Computed values

Formula & Symmetry & System & Functional & Remark & Result & observed \\
\hline
NbRu2Al & Fm-3m & at 3 GPa & DFT-PBEsol & - & average volume per atom 14.2 A^3/atom & NbRu2Al (Fm-3m) at ambient pressure: volume = 14.43 Å³/atom (diffraction) \\
Ce2SbO2 & I4/mmm, #139 & - & SCAN & - & mean density of states in a window of roughly ±0.2 eV centred on E_F 1.044 states/eV per atom; spin polarization P close to the Fermi level 83.57 %; largest single-site spin moment (m_max) 0.606 μ_B & - \\
ordered MgZr0.5Ti0.5S3 & R3, #146 & -3% uniaxial strain along [11-20] & GLLB-SC & - & computed lowest direct band-gap energy E_dir 2.214 eV & - \\
ordered GaTe0.25Se0.25S0.5 & P3m1, #156 & -3% biaxial strain in the (0001) plane & GW (G₀W₀@PBEsol) & doubtful: the step to a band edge, which was taken from another method's bands, may not hold here & computed lowest direct band-gap energy E_dir 1.140 eV & - \\
Cd5SeTe4 & Imm2 & - & TPSS & - & electron effective mass m* 0.07 m0 & - \\
RbO4Cl & F-43m, #216 & +2.4% biaxial strain in the (001) plane & PBE0@PBE & - & computed electronic band gap 7.71 eV & - \\
NaYCdN2 & P-4m2 & - & PET-MAD-S 1.6 (machine-learned potential) & - & formation enthalpy -0.43 eV atom⁻¹ & - \\
rammelsbergite (NiAs2) & - & - & DFT-PBEsol & without LO-TO splitting & maximum zone-center phonon frequency (no LO-TO splitting) 296 cm⁻¹ & - \\
GeSe2 & P-3m1, #164 & - & DFT (r2SCAN) & - & mean density of states in a window of roughly ±0.2 eV centred on E_F 0.171 states/eV per atom; mean magnitude of the group velocity on the Fermi surface 3.037 10⁵ m/s & - \\
TaTiSi4 & Amm2, #38 & - & DFT (r2SCAN) & doubtful: it includes the strain energy of another functional's geometry & formation enthalpy -0.40 eV atom⁻¹ & - \\
high quartz (SiO2) & - & -1.5% uniaxial strain along [1-100] & DFT-PBE & doubtful & hole effective mass (harmonic mean over directions) 2.946 m0 & - \\
Sr2RuNbO6 & P4/mmm, #123 & - & DFT-PBEsol & - & formation enthalpy -2.51 eV atom⁻¹ & - \\
InAl5 & C2/m, #12 & - & DFT-PBEsol & doubtful: the k-mesh, or the interpolation on it, may be too coarse & lattice constant a 12.28 Å & - \\
wurtzite InN & P63mc & - & B3LYP & - & computed electronic band gap 1.01 eV & band gap = 0.69 eV (wurtzite, 0 K) \\
ZrNbGe2 & Immm, #71 & - & DFT-PBE & - & average volume per atom 18.2 A^3/atom & - \\
ordered Sn0.125Si0.375Ge0.5 & Pm, #6 & - & DFT-PBE & - & average volume per atom 23.9 A^3/atom & - \\
NbMn2 & P63/mmc & - & MACE-MPA-0 (machine-learned potential) & - & average volume per atom 13.2 A^3/atom & - \\
TaSbS5 & I4mm, #107 & - & DFT-PBEsol & - & volumetric mass density 3.360 g cm⁻³; average nearest-neighbor distance ⟨d_NN⟩ 2.352 Å; lattice constant a 6.058 Å; c-axis lattice parameter 12.47 Å; ⟨d_NN⟩ (Sb site, 5-fold coordination) 2.891 Å & - \\
Ga2AlN3 & Imm2, #44 & - & r2SCAN+rVV10+SOC & - & hole effective mass (harmonic mean over directions) 0.495 m0 & - \\
KNiPS4 & P42/mnm, #136 & +3% biaxial strain in the (001) plane & DFT-PBEsol & - & average volume per atom 27.0 A^3/atom & - \\
ReO3 & P6322, #182 & +3% biaxial strain in the (0001) plane & DFT-PBEsol & - & lowest zone-center optical phonon frequency (negative if imaginary) 206.8 cm⁻¹ & - \\
Sn3Pb2Si & P3m1 & on the lattice of Sn3Ge2Si & DFT-PBEsol & - & mean density of states in a window of roughly ±0.2 eV centred on E_F 0.140 states/eV per atom & - \\
GeSi2O6 & C2, #5 & +1% biaxial strain in the (001) plane & DFT (r2SCAN) & - & lattice constant a 8.737 Å; b-axis lattice constant 4.952 Å; c-axis lattice parameter 5.475 Å; volumetric mass density 3.152 g cm⁻³; average nearest-neighbor distance ⟨d_NN⟩ 1.631 Å; shortest Si nearest-neighbour distance 1.615 Å & - \\
ZrGeSi2O8 & P3m1, #156 & - & DFT (r2SCAN) & - & computed lowest direct band-gap energy E_dir 4.803 eV & - \\